Calculated properties

Within MS2, LaZr2Ir2 in #139 (at the lattice parameters of LaTa2Ir2) is found to have an average DOS within approximately ±0.2 eV of the Fermi level of 0.650 states/eV per atom. Within LDA, ScHf2N in #65 is found to have an average DOS within approximately ±0.2 eV of the Fermi level of 0.665 states/eV per atom and an average v_F of 3.800 10⁵ m/s. Within r2SCAN, RhNi7 in #225 is found to have an average DOS within approximately ±0.2 eV of the Fermi level of 1.196 states/eV per atom, a spin polarization near the Fermi level of -74.04 % and a maximum atom-resolved spin moment of 0.874 μB. Within r²SCAN-L, 1T-PdSe2 in P-3m1 (at 15 GPa) is found to have an average DOS within approximately ±0.2 eV of the Fermi level of 0.423 states/eV per atom and an average v_F of 5.955 10⁵ m/s. Within PBEsol, HfCo3Zn2 in P4/mmm (on the lattice of VCo3Zn2) is found to have an average DOS within approximately ±0.2 eV of the Fermi level of 0.484 states/eV per atom. Sn2TaSe4Te2 in #12 (-1% (001) biaxial strain) was studied in LDA, where its average DOS within approximately ±0.2 eV of the Fermi level equals 0.422 states/eV per atom, its strain-induced change in total energy equals 0.944 meV atom⁻¹ and its mean biaxial stress (tension positive) equals -0.643 GPa. WRu2Pt in #123 was studied in r2SCAN, where its average DOS within approximately ±0.2 eV of the Fermi level equals 0.439 states/eV per atom, its average v_F equals 5.746 10⁵ m/s, its polarization-averaged intraband plasma energy equals 5.662 eV, its unscreened plasma energy in the basal plane equals 5.832 eV, its Drude plasma energy ħω_p along the c axis equals 5.308 eV and its directionally averaged resistivity–mean free path product equals 10.91 10⁻¹⁶ Ω m². Within LDA, TaV2W2Mo in Amm2 is found to have an average DOS within approximately ±0.2 eV of the Fermi level of 0.850 states/eV per atom. Within WC, FeCo2PdN in #123 is found to have an average DOS within approximately ±0.2 eV of the Fermi level of 0.946 states/eV per atom, a spin polarization near the Fermi level of -63.56 % and a maximum atom-resolved spin moment of 2.646 μB. Pb4Bi in #164 was studied in r²SCAN+SOC, where its average DOS within approximately ±0.2 eV of the Fermi level equals 0.592 states/eV per atom. Nb2Ta in C2/m (+1.5% uniaxial strain along [100]) was studied in r2SCAN, where its average DOS within approximately ±0.2 eV of the Fermi level equals 1.397 states/eV per atom and its average v_F equals 4.770 10⁵ m/s. Within r2SCAN, TaSi2C3 in I-4m2 is found to have an average DOS within approximately ±0.2 eV of the Fermi level of 0.364 states/eV per atom, a polarization-averaged intraband plasma energy of 3.506 eV, an unscreened plasma energy in the basal plane of 3.998 eV, a Drude plasma energy ħω_p along the c axis of 2.214 eV, a directionally averaged resistivity–mean free path product of 16.20 10⁻¹⁶ Ω m² and an ab-plane ρ × λ of 12.85 10⁻¹⁶ Ω m². AuAg2Zn in #119 was studied in LAK, where its average DOS within approximately ±0.2 eV of the Fermi level equals 0.278 states/eV per atom and its average v_F equals 13.40 10⁵ m/s. hcp Ag in P63/mmc was studied in BLYP, where its average DOS within approximately ±0.2 eV of the Fermi level equals 0.284 states/eV per atom and its average v_F equals 14.08 10⁵ m/s. Within vdW-DF3-opt1, TiPb2S3Se3 in #156 is found to have an average DOS within approximately ±0.2 eV of the Fermi level of 0.452 states/eV per atom. Within SCAN, TiZr3Ga2 in #42 is found to have an average DOS within approximately ±0.2 eV of the Fermi level of 0.947 states/eV per atom. Ti3NbAl4 in #5 was studied in BEEF-vdW (remark: doubtful: the average over energy may be far from the value at the Fermi level itself, and can even change the other way), where its average DOS within approximately ±0.2 eV of the Fermi level equals 0.812 states/eV per atom. Within r²SCAN+rVV10, YNi3Zn2 in #191 is found to have an average DOS within approximately ±0.2 eV of the Fermi level of 0.466 states/eV per atom. Sc3MgGa2 in #123 was studied in rVV10, where its average DOS within approximately ±0.2 eV of the Fermi level equals 0.678 states/eV per atom. Experiment gives unstrained V2O3 (R-3c) an ordered moment of 1.2 μB (for V). corundum-type vanadium trioxide (+0.8% uniaxial deformation along [0001]) was studied in r2SCAN, where its average DOS within approximately ±0.2 eV of the Fermi level equals 0.494 states/eV per atom, its spin polarization near the Fermi level equals 100 %, its maximum atom-resolved spin moment equals 1.660 μB, its strain-induced change in total energy equals 0.397 meV atom⁻¹ and its uniaxial normal stress (compression negative) equals 1.840 GPa. PtCoO2 in #166 (+3% shear, axes [1-100] and [11-20]) was studied in rev-vdW-DF2, where its average DOS within approximately ±0.2 eV of the Fermi level equals 0.201 states/eV per atom, its average v_F equals 5.623 10⁵ m/s, its strain-induced change in total energy equals 2.968 meV atom⁻¹ and its tangential stress equals 3.090 GPa. LaCu2Pt3 in #65 was studied in BEEF-vdW, where its average DOS within approximately ±0.2 eV of the Fermi level equals 0.425 states/eV per atom. Within PBEsol, AuPd3 in #139 is found to have an average DOS within approximately ±0.2 eV of the Fermi level of 1.607 states/eV per atom, an average v_F of 2.475 10⁵ m/s, a polarization-averaged intraband plasma energy of 5.319 eV, an unscreened plasma energy in the basal plane of 5.536 eV, a Drude plasma energy ħω_p along the c axis of 4.856 eV and a directionally averaged resistivity–mean free path product of 7.411 10⁻¹⁶ Ω m². Within r2SCAN, LaPd2SbAs in Cmcm is found to have an average DOS within approximately ±0.2 eV of the Fermi level of 0.305 states/eV per atom. HfZrNi4 in #216 was studied in r2SCAN, where its average DOS within approximately ±0.2 eV of the Fermi level equals 0.740 states/eV per atom. As measured, ScCo2Sn (Fm-3m) at ambient pressure has an ordered moment of 0.55 μB (for Co, magnetization at 5 K). Heusler ScCo2Sn (under 20 GPa pressure) was studied in PBEsol, where its average DOS within approximately ±0.2 eV of the Fermi level equals 0.396 states/eV per atom, its average v_F equals 3.812 10⁵ m/s, its spin polarization near the Fermi level equals 60.76 % and its maximum atom-resolved spin moment equals 0.577 μB. Within optB88-vdW, CsZn4BiAs2 in #123 (under 0.5 GPa pressure) is found to have an average DOS within approximately ±0.2 eV of the Fermi level of 0.138 states/eV per atom. PdAl in #198 (+2% (001) biaxial strain, out-of-plane dimension fixed) was studied in PBEsol, where its average DOS within approximately ±0.2 eV of the Fermi level equals 0.274 states/eV per atom, its strain-induced change in total energy equals 12.74 meV atom⁻¹ and its mean biaxial stress (tension positive) equals 6.784 GPa. Within rev-vdW-DF2, ZnInSn in #129 is found to have an average DOS within approximately ±0.2 eV of the Fermi level of 0.406 states/eV per atom. MgHfZnGa in #47 (+1.5% (010) biaxial strain) was studied in LDA, where its average DOS within approximately ±0.2 eV of the Fermi level equals 0.347 states/eV per atom and its average v_F equals 6.076 10⁵ m/s. Within HSE06+D3(BJ), 2H-niobium(IV) selenide in #194 (+1.5% (0001) biaxial strain) is found to have an average DOS within approximately ±0.2 eV of the Fermi level of 0.764 states/eV per atom, a strain-induced change in total energy of 6.533 meV atom⁻¹ and a mean biaxial stress (tension positive) of 3.181 GPa. Within PBEsol+SOC, XA-type Fe2CoSi (+0.75% (001) biaxial strain) is found to have an average DOS within approximately ±0.2 eV of the Fermi level of 0.436 states/eV per atom, a maximum atom-resolved spin moment of 2.604 μB and a largest single-atom μ_orb (magnitude) of 0.048 μB.